Calculated properties

Calculations on hafnium silicate (Cmmm) with GGA-PBEsol yield a shear modulus (VRH average) of 138.0 GPa and a Young's modulus (Voigt–Reuss–Hill average) of 351.7 GPa. When HfSiO4 (I41/amd) is measured, the Young's modulus is 297 GPa (powder, nanoindentation).
Calculations on La₄Mn₃CoSi₄ (Pmm2) with MACE-MPA-0 (machine-learned potential) yield a shear modulus (VRH average) of 25.56 GPa, a Young's modulus (Voigt–Reuss–Hill average) of 64.50 GPa, a Poisson's ratio from the Hill-averaged bulk and shear moduli of 0.262, a longitudinal wave speed cL in a polycrystal of 3.669 km s⁻¹, a speed of sound (shear waves, polycrystal) of 2.084 km s⁻¹ and a Debye temperature from elastic constants of 250.2 K.
Calculations on InGa₂TiSb₄ (Pmm2) with PET-OMat-S (machine-learned potential) yield a shear modulus (VRH average) of 10.27 GPa, a Young's modulus (Voigt–Reuss–Hill average) of 28.43 GPa, a Poisson's ratio from the Hill-averaged bulk and shear moduli of 0.384, a longitudinal wave speed cL in a polycrystal of 3.277 km s⁻¹, a speed of sound (shear waves, polycrystal) of 1.421 km s⁻¹ and a Debye temperature from elastic constants of 150.2 K.
Calculations on B1 aluminum nitride with GGA-PBEsol yield a shear modulus (VRH average) of 233.1 GPa, a Young's modulus (Voigt–Reuss–Hill average) of 540.5 GPa, a total energy per atom referenced to the wurtzite (B4) structure of 92.80 meV/atom, a Poisson's ratio from the Hill-averaged bulk and shear moduli of 0.159 and a longitudinal wave speed cL in a polycrystal of 11.82 km s⁻¹. Experiment gives AlN (P63mc) a shear modulus of 127 GPa (ceramic, hot pressed, 1% porosity), a Young's modulus of 350 GPa (typical value), a Poisson's ratio of 0.24 (ceramic) and a longitudinal speed of sound of 10.92 km/s (single crystal, average of measured single-crystal elastic constants).
With GGA-PBE, we obtain for In₃ScO₆ (R3) a shear modulus (VRH average) of 63.35 GPa, a Young's modulus (Voigt–Reuss–Hill average) of 167.5 GPa, an elastic stiffness coefficient c11 of 265.4 GPa, an elastic stiffness coefficient c12 of 135.8 GPa and an elastic stiffness coefficient c13 of 103.5 GPa.
With PET-OMat-S (machine-learned potential), we obtain for ordered In₀.₅Al₀.₅P₀.₅Sb₀.₅ (P3m1) a shear modulus (VRH average) of 24.21 GPa, a Young's modulus (Voigt–Reuss–Hill average) of 62.62 GPa, an elastic stiffness coefficient c11 of 82.83 GPa, an elastic stiffness coefficient c12 of 32.06 GPa, an elastic stiffness coefficient c13 of 31.51 GPa and an elastic stiffness coefficient c33 of 100.1 GPa.
With MACE-MPA-0 (machine-learned potential), we obtain for zinc-blende mercury selenide (F4̄3m) (on the lattice of CdSe) a shear modulus (VRH average) of 11.62 GPa, a Young's modulus (Voigt–Reuss–Hill average) of 32.02 GPa, an elastic stiffness coefficient c11 of 50.98 GPa, an elastic stiffness coefficient c12 of 40.32 GPa, an elastic stiffness coefficient c44 of 19.43 GPa and a Poisson's ratio from the Hill-averaged bulk and shear moduli of 0.378. Experiment gives unstrained HgSe (F-43m) a shear modulus of 14.8 GPa (isotropic average of measured elastic constants), a C11 of 62.2 GPa (ultrasonic wave velocities), a C12 of 46.4 GPa (ultrasonic), a C44 of 22.7 GPa (ultrasonic wave velocities) and a Poisson's ratio of 0.361 (isotropic average of measured elastic constants).
Calculations on NaBiSe₂ (R3̄m) with PBE+D3(BJ) yield a shear modulus (VRH average) of 24.23 GPa, a Young's modulus (Voigt–Reuss–Hill average) of 60.50 GPa, an elastic stiffness coefficient c11 of 81.68 GPa, an elastic stiffness coefficient c12 of 23.19 GPa and an elastic stiffness coefficient c13 of 25.98 GPa.
Calculations on ordered Sc₀.₅In₀.₂₅Al₀.₂₅N (C2/m) with PET-OMat-S (machine-learned potential) yield a shear modulus (VRH average) of 111.6 GPa and a Young's modulus (Voigt–Reuss–Hill average) of 280.7 GPa.
Calculations on silicon carbide (I2₁2₁2₁) with GFN1-xTB (tight binding) yield a shear modulus (VRH average) of 85.54 GPa, a Young's modulus (Voigt–Reuss–Hill average) of 224.3 GPa, a Poisson's ratio from the Hill-averaged bulk and shear moduli of 0.311, a hardness (Vickers, empirical estimate) of 12.92 GPa, a longitudinal wave speed cL in a polycrystal of 10.40 km s⁻¹ and a speed of sound (shear waves, polycrystal) of 5.450 km s⁻¹. When SiC (hexagonal (α), P63mc) is measured, the shear modulus is 168.3 GPa (293 K). When SiC (phase not stated) is measured, the Poisson's ratio is 0.14 (ceramic), the Knoop hardness is 2480 kgf/mm² (single crystal) and the transverse speed of sound is 7.74 km/s (ceramic, SiC-B grade, density 3.23 g/cm3). When SiC (α, P63mc) is measured, the Young's modulus is 414 GPa (ceramic) and the longitudinal speed of sound is 12.06 km/s (ceramic, 1% voids, 3.177 g/cm3).
Calculations on rock-salt zinc oxide (Fm3̄m) with PET-MAD-S 1.6 (machine-learned potential) yield a shear modulus (VRH average) of 75.55 GPa, a Young's modulus (Voigt–Reuss–Hill average) of 198.6 GPa, an elastic stiffness coefficient c11 of 248.9 GPa, an elastic stiffness coefficient c12 of 142.6 GPa, an elastic stiffness coefficient c44 of 95.59 GPa and a Poisson's ratio from the Hill-averaged bulk and shear moduli of 0.314. In the lab, ZnO (P63mc) shows a Young's modulus of 123.6 GPa (single crystal, 298 K) and a Poisson's ratio of 0.348 (ceramic, 298 K, 1.8% porosity). In the lab, ZnO (wurtzite, P63mc) shows a shear modulus of 46 GPa (Voigt average from measured single-crystal stiffnesses).
Calculations on ordered HgS₀.₅Te₀.₅ (P3m1) with PET-OMat-S+D3(BJ) (machine-learned potential) yield a shear modulus (VRH average) of 8.91 GPa, a Young's modulus (Voigt–Reuss–Hill average) of 25.05 GPa, an elastic stiffness coefficient c11 of 57.69 GPa, an elastic stiffness coefficient c12 of 37.12 GPa, an elastic stiffness coefficient c13 of 35.30 GPa and an elastic stiffness coefficient c33 of 68.44 GPa.
Calculations on Re3MoO12 (Im-3m) with GGA-PBEsol yield a shear modulus (VRH average) of 130.6 GPa, a Young's modulus (Voigt–Reuss–Hill average) of 334.2 GPa, a Poisson's ratio from the Hill-averaged bulk and shear moduli of 0.279, a longitudinal wave speed cL in a polycrystal of 8.046 km s⁻¹, a speed of sound (shear waves, polycrystal) of 4.452 km s⁻¹ and a Debye temperature from elastic constants of 622.7 K.
Calculations on NbBPb₂ (R3m) with PET-OMat-S (machine-learned potential) (remark: doubtful: it relaxed to a cell whose proportions differ from the given one's by over 8%) yield a shear modulus (VRH average) of 10.53 GPa, a Young's modulus (Voigt–Reuss–Hill average) of 27.18 GPa, an elastic stiffness coefficient c11 of 127.0 GPa, an elastic stiffness coefficient c12 of 57.01 GPa, an elastic stiffness coefficient c13 of 0.61 GPa and an elastic stiffness coefficient c33 of 2.02 GPa.
With SevenNet-l3i5 (machine-learned potential), we obtain for Ga6AlN7 (C2/m) a shear modulus (VRH average) of 97.87 GPa, a Young's modulus (Voigt–Reuss–Hill average) of 255.2 GPa, a Poisson's ratio from the Hill-averaged bulk and shear moduli of 0.304, a longitudinal wave speed cL in a polycrystal of 7.179 km s⁻¹, a speed of sound (shear waves, polycrystal) of 3.813 km s⁻¹ and a Debye temperature from elastic constants of 597.4 K.
With GGA-PBEsol, we obtain for magnesium tin nitride (P3m1) a shear modulus (VRH average) of 56.79 GPa, a Young's modulus (Voigt–Reuss–Hill average) of 147.6 GPa, an elastic stiffness coefficient c11 of 215.3 GPa, an elastic stiffness coefficient c12 of 95.30 GPa, an elastic stiffness coefficient c13 of 71.41 GPa and an elastic stiffness coefficient c33 of 200.3 GPa.
With GGA-PBEsol, we obtain for LiSrN (P4₂/mmc) a shear modulus (VRH average) of 30.57 GPa, a Young's modulus (Voigt–Reuss–Hill average) of 78.23 GPa, an elastic stiffness coefficient c11 of 116.6 GPa, an elastic stiffness coefficient c12 of 25.45 GPa and an elastic stiffness coefficient c13 of 33.35 GPa.
With GGA-PBE, we obtain for ordered Ga₀.₅Al₁.₅O₃ (R3̄) a shear modulus (VRH average) of 111.3 GPa, a Young's modulus (Voigt–Reuss–Hill average) of 277.2 GPa, an elastic stiffness coefficient c11 of 405.4 GPa, an elastic stiffness coefficient c12 of 130.6 GPa and an elastic stiffness coefficient c13 of 68.48 GPa.
Calculations on sodium antimonate (P4/mbm) with MACE-MPA-0 (machine-learned potential) yield a shear modulus (VRH average) of 95.52 GPa, a Young's modulus (Voigt–Reuss–Hill average) of 232.6 GPa, an E − E(Pnma) of 24.00 meV/atom, a Poisson's ratio from the Hill-averaged bulk and shear moduli of 0.217, a longitudinal wave speed cL in a polycrystal of 7.024 km s⁻¹ and a speed of sound (shear waves, polycrystal) of 4.222 km s⁻¹.
Calculations on ordered Sn₀.₅Si₀.₅O₂ (P2) with SevenNet-l3i5+D3(BJ) (machine-learned potential) yield a shear modulus (VRH average) of 14.09 GPa, a Young's modulus (Voigt–Reuss–Hill average) of 35.46 GPa, a Poisson's ratio from the Hill-averaged bulk and shear moduli of 0.258, a longitudinal wave speed cL in a polycrystal of 3.307 km s⁻¹, a speed of sound (shear waves, polycrystal) of 1.887 km s⁻¹ and a Debye temperature from elastic constants of 254.6 K.
Calculations on HfNbN₂ (P6̄) with PET-OMat-S (machine-learned potential) yield a shear modulus (VRH average) of 144.1 GPa, a Young's modulus (Voigt–Reuss–Hill average) of 363.5 GPa, an elastic stiffness coefficient c11 of 419.5 GPa, an elastic stiffness coefficient c12 of 176.7 GPa, an elastic stiffness coefficient c13 of 138.9 GPa and an elastic stiffness coefficient c33 of 541.7 GPa.
With MACE-MPA-0 (machine-learned potential), we obtain for Ti₂Mo₄Co₇ (R3m) a shear modulus (VRH average) of 78.81 GPa, a Young's modulus (Voigt–Reuss–Hill average) of 209.2 GPa, an elastic stiffness coefficient c11 of 313.7 GPa, an elastic stiffness coefficient c12 of 152.1 GPa, an elastic stiffness coefficient c13 of 136.8 GPa and an elastic stiffness coefficient c33 of 337.3 GPa.
With PET-OMat-S (machine-learned potential), we obtain for MgSiAs2 (Pna21) a shear modulus (VRH average) of 27.40 GPa, a Young's modulus (Voigt–Reuss–Hill average) of 70.89 GPa, a Poisson's ratio from the Hill-averaged bulk and shear moduli of 0.294, a longitudinal wave speed cL in a polycrystal of 5.199 km s⁻¹, a speed of sound (shear waves, polycrystal) of 2.811 km s⁻¹ and a Debye temperature from elastic constants of 322.8 K.
Calculations on Zr₂SiN₄ (I4̄2d) with PET-MAD-S 1.6 (machine-learned potential) yield a shear modulus (VRH average) of 84.30 GPa, a Young's modulus (Voigt–Reuss–Hill average) of 219.0 GPa, an elastic stiffness coefficient c11 of 270.4 GPa, an elastic stiffness coefficient c12 of 155.0 GPa, an elastic stiffness coefficient c13 of 113.3 GPa and an elastic stiffness coefficient c33 of 327.8 GPa.